Computed values

Mg3Mn3Se4Te2 [P3m1] / HSE06 (remark: not the ground state) / calculated band-gap energy 1.4 eV
copper tin germanide Cu₆SnGe [P6̄m2, hexagonal] / HSE06 / calculated band-gap energy 0.0 eV
CdCu₂GeS₂Se₂ [Fmm2, orthorhombic], -3.6% biaxial strain in the (001) plane / PET-OMAD-S (machine-learned potential) / E_strain 13.50 meV atom⁻¹ / mean biaxial stress (tension positive) -2.946 GPa
cesium tellurate [I4̄2m, tetragonal] / r2SCAN / electron band mass 0.76 mₑ
Ba3P2O8 [R-3m] / r2SCAN / formation energy from the elements -3.2 eV atom⁻¹ [observed: formation enthalpy -992 kcal/mol, or -3.31 eV/atom (298 K)]
HfMnRu2 [P4/mmm], on the lattice of NbMnRu2 / HSE06 / lowest zone-centre optic mode frequency (negative when imaginary) 137.2 1/cm
H₂KN [P2₁/m, monoclinic] / PET-OMAD-S (machine-learned potential) / formation energy from the elements -0.4 eV atom⁻¹ [observed: formation enthalpy -128.9 kJ/mol, or -0.334 eV/atom (single crystal, 298 K)]
Co2B [I4/mcm] / HSE06 / density of states within about 0.2 eV of the Fermi energy 0.202 states/eV per atom / DOS spin polarization near EF -23.41 % / highest spin magnetic moment among all atomic sites 1.659 μ_B [observed: ordered moment 0.76 μB (tetragonal I4/mcm, for Co, magnetization)]
Ga₂S₂Te [I4₁md, tetragonal] / PBEsol / relative permittivity εr (electronic contribution, averaged over directions) 6.819 / directionally averaged long-wavelength refractive index 2.611 / Δn (ne − no) -0.093
Ge₃PTa₄ [C2, monoclinic] / r2SCAN+SOC / density of states within about 0.4 eV of the Fermi energy 0.630 states/eV per atom
CaLa2Ru [R-3m] / r2SCAN+rVV10 (remark: doubtful: it includes the strain energy of another functional's geometry) / formation energy from the elements -0.1 eV atom⁻¹
AlN [R3m] / r2SCAN (remark: without LO-TO splitting) / top zone-centre optical mode 876 1/cm [observed: AlN (F-43m): highest zone-centre phonon 646 cm⁻¹ (film, infrared spectroscopic ellipsometry)]
Hg5SSe3Te [R3m] / PBEsol (remark: without LO-TO splitting) / top zone-centre optical mode 250 1/cm
intermetallic ZrZnCuIn [F4̄3m, cubic] / HSE03 / calculated band-gap energy 0.0 eV
WGe5C6 [C222], at 3 GPa / PBEsol (remark: without LO-TO splitting) / top zone-centre optical mode 773 1/cm
intermetallic Ti₂V₃Fe [R3̄m, rhombohedral] / AM05 / calculated band-gap energy 0.0 eV